DFT-r2SCAN predicts that La$_{2}$GeCN$_{4}$F$_{2}$ (space group C2/m, No. 12) has a mean interatomic distance between carbon and its 2 nearest neighbouring atoms of 1.230 Å and a mean interatomic distance between germanium and its 2 nearest neighbouring atoms of 1.672 Å. MACE-MPA-0 (machine-learned potential) gives ordered Ga$_{0.5}$Al$_{0.5}$N (space group R$\bar{3}$m, No. 166) (+2.25% uniaxial strain along [0001], other dimensions held) a strain energy E$_{s}$ of 7.130 meV/atom and a longitudinal stress in uniaxial tension (+) or compression (−) of 11.15 GPa. DFT-PBEsol predicts that NaAg$_{2}$AlF$_{6}$ (space group Fm$\bar{3}$m, No. 225) has a harmonic average of the effective mass of holes over crystal directions of 3.324 m_0. HISS predicts that hexagonal vanadium disilicide has an average volume per atom of 12.1 A^3/atom. Experiment gives VSi2 (P6222) a volume of 12.82 Å³/atom (diffraction). DFT-PBEsol predicts that Ba$_{2}$SrCaS$_{4}$ (space group Cmmm, No. 65) (remark: without LO-TO splitting) has a maximum zone-center phonon frequency (no LO-TO splitting) of 262 cm-1. DFT (LDA) gives Fe2Ni2Ga (space group R-3m) a DOS within ~0.2 eV of E$_{F}$ of 1.000 states/eV per atom, a near-E$_{F}$ spin polarization of -61.14 % and a max. atomic spin moment m$_{s}$ of 2.662 Bohr magnetons. EAM (force field) predicts that TaAu$_{5}$ (space group C2/m, No. 12) (+1.5% biaxial strain in the (001) plane) (remark: doubtful: it relaxed to a cell whose proportions differ from the given one's by over 8%) has a strain energy E$_{s}$ of 4.317 meV/atom and an average in-plane stress (σ$_{xx}$ + σ$_{yy}$)/2 (tensile > 0) of 2.597 GPa. DFT-r2SCAN gives Ta2Mo4CrWN4 (space group I4mm) a net spin moment of 0.23 Bohr magnetons per atom. DFT-PBEsol gives Sr2MgTe3 (space group P-3m1) (remark: without LO-TO splitting) a maximum zone-center phonon frequency (no LO-TO splitting) of 220 cm-1. DFT-r2SCAN gives CsNa$_{2}$P (space group R$\bar{3}$m, No. 166) an enthalpy of formation of -0.39 eV atom⁻¹. DFT-HSE06 predicts that Hf$_{4}$CN$_{2}$ (space group I$\bar{4}$m2, No. 119) has an average volume per atom of 13.6 A^3/atom. DFT-r2SCAN gives FrScO$_{2}$ (space group P6$_{3}$/mmc, No. 194) an enthalpy of formation of -2.67 eV atom⁻¹.